Computed values

According to revTPSS, wolframite-type nickel tungstate (remark: not the ground state) has a calculated largest energy gap near the Fermi level of 0.937 eV and a calculated energy of the lowest unoccupied state relative to the highest occupied state of 0.937 eV. In experiments on it, the band gap is 2.97 eV (wolframite).
According to N12, Al1 Cd1 La3 S7 (P63) has a calculated largest energy gap near the Fermi level of 2.099 eV and a calculated energy of the lowest unoccupied state relative to the highest occupied state of 2.099 eV.
At the DD-r2SCANH level, neutral interstitial oxygen in KReO4 (potassium perrhenate) (I41/a) (24-atom supercell) shows a calculated largest energy gap near the Fermi level of 6.662 eV and a calculated energy of the lowest unoccupied state relative to the highest occupied state of 6.662 eV.
According to HSE, pyrite-type SiN2 has a calculated largest energy gap near the Fermi level of 6.859 eV and a calculated energy of the lowest unoccupied state relative to the highest occupied state of 6.859 eV.
According to LDA, a substitutional indium impurity at the yttrium site in tetragonal yttrium niobate (1-in-8 replacement) has a calculated largest energy gap near the Fermi level of 3.372 eV and a calculated energy of the lowest unoccupied state relative to the highest occupied state of 3.372 eV. As measured, undoped YNbO4 (C2/c) has an optical gap of 4.4 eV (luminescence excitation spectrum).
At the r2SCAN+D3(BJ)-ATM level, a substitutional gallium impurity at the silicon site in magnesium metasilicate ilmenite (1-in-8 replacement) shows a calculated largest energy gap near the Fermi level of 6.510 eV and a calculated energy of the lowest unoccupied state relative to the highest occupied state of 0.000 eV. Experiment gives undoped MgSiO3 (enstatite, Pbca) a band gap of 8.8 eV (300 K, normal-incidence specular reflectance).
At the HSE level, C4 Hg1 N4 S4 Zn1 (P1) shows a calculated largest energy gap near the Fermi level of 3.674 eV and a calculated energy of the lowest unoccupied state relative to the highest occupied state of 3.674 eV.
At the HSE03 level, Cu substituting for Li in ferroelectric LiNbO3 (R3c) (1 in 8) shows a calculated largest energy gap near the Fermi level of 2.728 eV and a calculated energy of the lowest unoccupied state relative to the highest occupied state of 2.728 eV. When undoped LiNbO3 (R3c) is measured, the band gap is 3.88 eV (UV absorption edge).
According to HSE12+SOC, a neutral Se-on-S antisite in BaAg2GeSSe3 (P1) (32-atom cell) has a calculated largest energy gap near the Fermi level of 1.411 eV and a calculated energy of the lowest unoccupied state relative to the highest occupied state of 1.411 eV.
At the HSE level, a neutral missing nitrogen atom (site 4 of 4) in Al1 Ga5 N6 (Pmm2) (48-atom supercell) shows a calculated largest energy gap near the Fermi level of 2.710 eV, a calculated energy of the lowest unoccupied state relative to the highest occupied state of 0.000 eV, a total spin magnetic moment of the cell of 1 μ_B and a maximum local spin moment of 0.043 μ_B.
According to r2SCANh, a substitutional manganese impurity at the nickel site in wolframite-type nickel molybdate (1-in-4 replacement) (remark: not the ground state) has a calculated largest energy gap near the Fermi level of 1.677 eV, a calculated energy of the lowest unoccupied state relative to the highest occupied state of 1.677 eV, a total spin magnetic moment of the cell of 11 μ_B and a maximum local spin moment of 4.221 μ_B. As measured, undoped NiMoO4 (P2/c) has a band gap of 1.7 eV (polycrystal, 295 K, optical reflectance edge).
According to HSE06+D3(BJ), a neutral missing hydrogen atom in Br2 H1 La1 (P63/mmc) (32-atom supercell) has a calculated largest energy gap near the Fermi level of 2.915 eV, a calculated energy of the lowest unoccupied state relative to the highest occupied state of 1.359 eV, a total spin magnetic moment of the cell of 1 μ_B and a maximum local spin moment of 0.122 μ_B.
According to HSE, a substitutional bismuth impurity at the phosphorus site in As1 Ca2 Cs2 P1 (P4mm) (with 25% bismuth) has a calculated largest energy gap near the Fermi level of 2.065 eV and a calculated energy of the lowest unoccupied state relative to the highest occupied state of 2.065 eV.
According to HSE, a substitutional indium impurity at the aluminum site in Al1 Ga1 Mg3 N4 (Cc) (1-in-4 replacement) has a calculated largest energy gap near the Fermi level of 2.890 eV and a calculated energy of the lowest unoccupied state relative to the highest occupied state of 2.890 eV.
According to HSE, Cl substituting for I in NaH4O2I (P-1) (1 in 6) has a calculated largest energy gap near the Fermi level of 4.763 eV and a calculated energy of the lowest unoccupied state relative to the highest occupied state of 4.763 eV.
According to ωB97X, Sr2Sn3O8 (C2/m) has a calculated largest energy gap near the Fermi level of 8.940 eV and a calculated energy of the lowest unoccupied state relative to the highest occupied state of 8.940 eV.
According to HSE, Si substituting for Ga (site 2 of 3) in InGa3Al4P8 (P1) (1 in 6) has a calculated largest energy gap near the Fermi level of 1.845 eV and a calculated energy of the lowest unoccupied state relative to the highest occupied state of 0.000 eV.
According to HSE, neutral interstitial sulfur in Ge1 K1 La1 S4 (P21) (28-atom supercell) has a calculated largest energy gap near the Fermi level of 3.452 eV and a calculated energy of the lowest unoccupied state relative to the highest occupied state of 3.452 eV. In experiments on undoped Ge1 K1 La1 S4 (monoclinic, P21), the band gap is 3.4 eV.
According to MS0, a substitutional zinc impurity at the boron site in B2 F8 Sr1 (C2/m) (1-in-8 replacement) has a calculated largest energy gap near the Fermi level of 7.385 eV and a calculated energy of the lowest unoccupied state relative to the highest occupied state of 0.091 eV.
According to HSE, neutral hydrogen at an interstitial site in Cs2 P2 Ti1 (Ibam) (30-atom supercell) has a calculated largest energy gap near the Fermi level of 1.045 eV, a calculated energy of the lowest unoccupied state relative to the highest occupied state of 1.045 eV, a total spin magnetic moment of the cell of 1 μ_B and a maximum local spin moment of 0.523 μ_B.
At the optPBE-vdW level, a substitutional sodium impurity at the silver site (site 1 of 2) in Ag2 Ge1 Rb2 S4 (C2/c) (1-in-8 replacement) shows a calculated largest energy gap near the Fermi level of 1.944 eV and a calculated energy of the lowest unoccupied state relative to the highest occupied state of 1.944 eV.
At the r2SCAN+D4 level, ZnTe (zinc telluride) (P-3m1) shows a calculated largest energy gap near the Fermi level of 1.251 eV and a calculated energy of the lowest unoccupied state relative to the highest occupied state of 1.251 eV. In the lab, ZnTe (F-43m) shows a band gap of 2.26 eV (bulk).
According to SCAN+rVV10, a substitutional cadmium impurity at the mercury site in Be1 Hg2 Te3 (Cm) (1-in-12 replacement) has a calculated largest energy gap near the Fermi level of 0.500 eV and a calculated energy of the lowest unoccupied state relative to the highest occupied state of 0.500 eV.
At the r²SCAN level, neutral lithium at an interstitial site in Ge1 N2 Sr1 (P21/c) (32-atom supercell) shows a calculated largest energy gap near the Fermi level of 1.433 eV and a calculated energy of the lowest unoccupied state relative to the highest occupied state of 0.677 eV.
According to HSE, a substitutional phosphorus impurity at the selenium site in Cd1 S1 Se2 Zn2 (I-4m2) (1-in-10 replacement) has a calculated largest energy gap near the Fermi level of 1.223 eV, a calculated energy of the lowest unoccupied state relative to the highest occupied state of 0.704 eV, a total spin magnetic moment of the cell of 1 μ_B and a maximum local spin moment of 0.342 μ_B.
At the MS0 level, neutral antisite selenium on the tellurium sublattice (site 1 of 2) in Ge6 S3 Se1 Te2 (P1) (24-atom supercell) shows a calculated largest energy gap near the Fermi level of 0.275 eV and a calculated energy of the lowest unoccupied state relative to the highest occupied state of 0.275 eV.
At the LDA level, a substitutional indium impurity at the selenium site (4-fold site) in Bi2 O10 Se3 (C2/c) (1-in-6 replacement) shows a calculated largest energy gap near the Fermi level of 2.521 eV and a calculated energy of the lowest unoccupied state relative to the highest occupied state of 0.000 eV.
According to DD-r2SCANH, a substitutional indium impurity at the tungsten site in wolframite-type magnesium tungstate (1-in-4 replacement) has a calculated largest energy gap near the Fermi level of 1.744 eV, a calculated energy of the lowest unoccupied state relative to the highest occupied state of 1.283 eV, a total spin magnetic moment of the cell of 3 μ_B and a maximum local spin moment of 0.853 μ_B. In experiments on undoped MgWO4 (wolframite, P2/c), the band gap is 4.06 eV (direct, optical absorption).
According to HSE, Mg2 S3 Se3 Zn4 (Cm) has a calculated largest energy gap near the Fermi level of 2.984 eV and a calculated energy of the lowest unoccupied state relative to the highest occupied state of 2.984 eV.
At the r2SCAN+D3(BJ)-ATM level, a substitutional nitrogen impurity at the oxygen site in I1 K1 O6 Pt1 (P312) (1-in-18 replacement) shows a calculated largest energy gap near the Fermi level of 1.748 eV and a calculated energy of the lowest unoccupied state relative to the highest occupied state of 1.748 eV.
According to HSE, As1 Ge2 Hg2 P3 (C2) has a calculated largest energy gap near the Fermi level of 0.551 eV and a calculated energy of the lowest unoccupied state relative to the highest occupied state of 0.551 eV.
At the GGA-PBEsol level, a neutral missing tantalum atom in TaO2F (tantalum dioxyfluoride) (Imma) (32-atom supercell) (remark: doubtful: the cell isn't fully relaxed) shows a calculated largest energy gap near the Fermi level of 1.307 eV and a calculated energy of the lowest unoccupied state relative to the highest occupied state of 0.000 eV. Measurements on undoped TaO2F (Pm-3m) find an optical gap of 4.1 eV (powder, diffuse reflectance).